Experimentally, Sb4Se3S3 (alloy, Pnma) has a band gap of 1.33 eV (nanostructure, optical absorption).
Task: estimate the hybrid DFT (HSE06) result for Sb4Se3S3 (P21/m).
Answer: theoretical bandgap energy 1.5 eV